Compound, Space group, System, Method, Remark, Computed smallest direct gap [eV], experimental value
w-boron nitride, No. 186, -1.5% (0001) biaxial strain, PBE, -, 8.188, "BN (hexagonal (layered), P63/mmc): smallest direct gap = 6.42 eV (film, 300 K, photocurrent excitation spectroscopy)"
InCsCl4, No. 137, -2.25% (001) biaxial strain, HSE06@PBE, -, 5.161, -
YGe2InTe5, No. 156, -1% (0001) biaxial strain, HSE06@PBE, -, 1.141, -
ordered W0.5Mo0.5SeTe, No. 156, -1.6% [1-100] uniaxial strain, GW (G0W0 from PBE), doubtful, 1.738, -
ordered Mg0.5Zn0.5O, No. 65, -, PBE+D3, -, 1.937, "Mg0.5Zn0.5O (alloy, P63mc): band gap = 4.5 eV (film)"
ordered SnS0.25Se0.25Te0.5, No. 6, "biaxially strained by +1.6% in the (001) plane, cell otherwise fixed", GW (G0W0 from PBE), -, 1.228, -
Ta2O5 (ditantalum pentoxide), No. 25, "+3% uniaxial deformation along [010], cell otherwise fixed", optB88-vdW, -, 2.740, "unstrained Ta2O5 (Amm2): band gap = 4.0 eV (powder, diffuse reflectance)"
InS (indium(II) sulfide), No. 194, same cell size and shape as InSe, HSE06, -, 1.066, "unstrained InS (orthorhombic, Pnnm): smallest direct gap = 2.58 eV (single crystal, 10 K, optical absorption)"
ordered Ge2.5Si0.5N4, No. 6, +0.5% [010] uniaxial strain, LDA, -, 2.562, -
Lu2O3 (lutetium sesquioxide), No. 115, -, HSE06, -, 2.640, Lu2O3 (Ia-3): band gap = 5.5 eV (optical edge)
ordered Ge1.5Si1.5N4, No. 9, -, r2SCAN, -, 4.013, -
Al3P2As, No. 156, "biaxially strained by -2.4% in the (0001) plane, cell otherwise fixed", HSE06@PBE, -, 3.188, -
ordered AlP0.75As0.25, No. 8, -, PBE+D3(BJ), -, 1.704, -
AlSc5N6, No. 12, "biaxially strained by +2% in the (001) plane, cell otherwise fixed", PBEsol, doubtful: the gap is so narrow that the bands may be crossed or inverted, 0.348, -
high quartz (silicon(IV) oxide), -, "+3% uniaxial deformation along [0001], cell otherwise fixed", TPSS, -, 6.172, "unstrained SiO2 (P42/mnm): optical gap = 8.75 eV (single crystal, 290 K, optical absorption threshold)"
chalcopyrite zinc germanium diphosphide, No. 122, -, HSEsol, -, 2.026, "smallest direct gap = 2.34 eV (chalcopyrite, 298 K, at Gamma)"
Ga2BiYO6, No. 146, -, HSE06@PBE, -, 4.420, -
Sc3BAlN5, No. 8, -, PBEsol, -, 1.134, -
rock-salt CaS, Fm-3m, at 1 GPa, GW (G0W0 from LDA), -, 5.044, "CaS (NaCl structure, Fm-3m) at ambient pressure: smallest direct gap = 5.34 eV (2 K, at X)"
ordered ScGa0.5Al0.5O3, No. 146, same cell size and shape as Sc2InAlO6, r2SCAN, -, 4.667, -
AlLuLaScO6, No. 146, -, LDA, -, 4.577, -
InBiSe2Te, -, ultrathin sheet, PBEsol, -, 1.104, -
chalcopyrite magnesium silicon diphosphide, -, +1.6% [001] uniaxial strain, SCAN, -, 1.728, "unstrained MgSiP2 (chalcopyrite, I-42d): band gap = 2.34 eV (UV-vis-NIR transmittance)"
ordered Zr0.5Ti0.5O2, No. 65, +0.5% (001) biaxial strain, LDA, -, 2.152, "unstrained Zr0.5Ti0.5O2 (alloy, Pbcn): band gap = 3.65 eV (diffuse reflectance at room temperature)"